Simulation summary

Task: estimate the r2SCAN+D4 result for ScRhTe (space group F-43m, No. 216).
Answer: magnetic moment 0.00 μ_B/atom

Task: estimate the r2SCAN+rVV10 result for CsCuHfBr6 (space group P1, No. 1).
Answer: mass density 5.03 g/cc, formation energy with respect to competing phases 21 meV/atom and E_coh per atom 3.73 eV per atom

Task: estimate the r2SCAN+rVV10 result for CaLaTeI3(10-2) (space group P2_1/m, No. 11).
Answer: surface energy 0.21 J/m2

Q: What does DFT-r2SCAN give for HfZrO2 (space group P-6)?
A: The bulk modulus B is 216 GPa.

Q: What does a learned potential, on slabs that it relaxed and DFT didn't give for TbAl2Si2 (space group P-3m1, No. 164)?
A: The area-weighted surface energy of the Wulff shape (MLIP-relaxed slabs, no DFT relaxation) is 1.10 J/m2, the surface area share of the dominant form in the equilibrium morphology (slabs relaxed by ML potential, not DFT) is 33 %, the Wulff shape flatness (MLIP-relaxed slabs, no DFT relaxation) is 1.15, the equilibrium crystal shape (ECS) elongation from MLFF-relaxed slabs without DFT relaxation is 1 and the Wulff particle sphericity Ψ (surface slabs relaxed by a machine-learning force field, not DFT) is 0.93.

Task: estimate the DFT-PBEsol result for the B-type NiSi2 contact to 2.5 × 10²⁰ cm⁻³ doped Si with 1/3 monolayer of B in atomic plane 0.
Answer: separation work 2.64 J/m2 and depth of EF in the slab's own bands 0.049 eV

Q: What does DFT-r2SCAN give for Hf6Co7Ga16 (space group Fm-3m, No. 225)?
A: The maximum on-site magnetic moment is 0.70 μ_B, the saturation magnetization is 0.12 T and the Fermi-level spin polarization magnitude is 50 %.

Task: estimate the VASP (PBEsol with hybrid band edges) result for WSe2 grown at 1000 °C (anion share 0.85) with Ta at a doping level of 10^20.7 cm⁻³ (remark: an upper limit).
Answer: log₁₀ of the concentration of compensating charges in cm⁻³ 12

Task: estimate the DFT-PBE result for Th5Sn3 (space group I4/mcm, No. 140).
Answer: average volume per atom 30.6 Å3/atom
In the lab, Th5Sn3 (P63/mcm) shows a volume of 30.53 Å³/atom (diffraction).

Task: estimate the r2SCAN+rVV10 result for ZrP(100) (space group Fm-3m, No. 225).
Answer: surface energy 1.00 J/m2

Task: estimate the r2SCAN+rVV10 result for PbCdBr3(0001) (space group R-3, No. 148) (remark: perhaps lowered by a distortion).
Answer: surface energy 0.11 J/m2

Q: What does RPBE give for LaRh3(0001) (space group R-3m, No. 166)?
A: The dissociation barrier of adsorbed N2 (RPBE) is 2.19 eV, the activation barrier Ea for dissociating gaseous N2 on the surface, calculated with the RPBE functional is 1.12 eV, the RPBE energy of N2 fragments coadsorbed on neighboring sites is 0.73 eV, the RPBE transition-state energy for N2 dissociation is 1.12 eV and the ΔE_ads of undissociated N2 at the RPBE level is -1.07 eV.

Task: estimate the DFT-r2SCAN result for CaPdAs (space group P6_3/mmc, No. 194).
Answer: formation energy per atom -1.05 eV per atom

Q: What does DFT-r2SCAN give for Mg(HSeO3)2 (space group P21/c)?
A: The formation energy per atom is -1.32 eV per atom.

Task: estimate the r2SCAN+rVV10 result for Na3LuCl6 (space group P2_1/c, No. 14).
Answer: average volume per atom 23.8 Å3/atom

Task: estimate the DFT-HSE06 result for CsCl-type CsH.
Answer: calculated band gap 3.62 eV
Measurements on CsH (Fm-3m) find a band gap of 4.4 eV (at zero pressure).

Task: estimate the HSE06 with charged-cell correction result for Al-doped 4H-SiC (10^18.3 cm⁻³) grown at 1800 °C with an anion share of 1.
Answer: acceptor transition level relative to the VBM 0.213 eV

Task: estimate the the study of a defect (r2SCAN, against HSE06's band edges) result for H_{i} in CuCl-IV.
Answer: defect formation energy E_f (EF at midgap, most favorable chemical potentials) 1.45 eV

Q: What does RPBE give for La3Rh4As4(001) (space group Pmmm, No. 47)?
A: The Ead of H using RPBE is -0.07 eV, the CH3 adsorption energy using the revised PBE functional of Hammer, Hansen and Nørskov is 0.68 eV and the RPBE adsorption energy difference ΔE_H − ΔE_CH3 is -0.75 eV.

Task: estimate the DFT-HSE06 result for CsAu(IO3)4 (space group P-1, No. 2).
Answer: calculated direct band gap 3.18 eV
When CsAu(IO3)4 (C2) is measured, the band gap is 2.6 eV.

Task: estimate the DFT-r2SCAN result for FeWN2 (space group P6_3/mmc, No. 194).
Answer: mass density 11.36 g/cc, formation energy with respect to competing phases 78 meV/atom, E_coh per atom 5.88 eV per atom and total DOS at the Fermi energy 0.22 per eV per atom

Q: What does DFT-r2SCAN give for Zn2ZrTiN4 (space group Pm)?
A: The mass density is 5.89 g/cc, the formation energy with respect to competing phases is 39 meV/atom and the E_coh per atom is 5.11 eV per atom.

Q: What does our DFT code (PBEsol) give for Si: silicon with 1 B and 2 O added, and 2 Si removed, in charge state −1, structure 5d87f8?
A: The total energy change from the initial state is -1.21 eV.

Task: estimate the DFT-r2SCAN result for RbGaTe2 (space group I4/mcm, No. 140).
Answer: mass density 4.89 g/cc, formation energy with respect to competing phases 18 meV/atom and E_coh per atom 2.88 eV per atom

Task: estimate the DFT-r2SCAN result for BiCl3 (space group Cmcm, No. 63).
Answer: average volume per atom 26.4 Å3/atom
Experiment gives BiCl3 (Pna21) a volume of 27.58 Å³/atom (diffraction).

Q: What does our DFT code (r2SCAN) give for CdTe:Cu,S ([Cu] = 10^18 cm⁻³, [S] = 10^19 cm⁻³) grown at 400 °C with anion share 1 (remark: an upper limit)?
A: The log₁₀ of the concentration of compensating charges in cm⁻³ is 12.

Q: What does DFT-PBE give for CsRh2Si2(001) (space group I4/mmm, No. 139) (different surface termination)?
A: The surface energy is 0.46 J/m2.

Q: What does DFT-r2SCAN give for the (111) surface of ZrIr5Al2 (space group P4/mmm)?
A: The surface energy is 2.77 J/m2.

Q: What does DFT-PBE give for Ca2Ir(111) (space group Fm-3m, No. 225)?
A: The workfunction is 2.57 eV.

Task: estimate the r2SCAN+rVV10, against HSE06's band edges result for interstitial H in CsBaSb (space group Pnma).
Answer: donor depth below Ec 1.04 eV, Hi acceptor level above the VBM 0.85 eV and deepest defect transition level, from the nearer of the VBM and CBM 0.85 eV

Task: estimate the DFT-r2SCAN result for K4Ti2(PO4)F9 (space group P2_1/c, No. 14).
Answer: self-trapped hole level depth 3.10 eV, self-trapping energy for holes 1.48 eV and hole polaron hopping barrier 0.55 eV

Q: What does DFT-r2SCAN give for WReSiB (space group Pmmm, No. 47)?
A: The formation energy per atom is -0.30 eV per atom.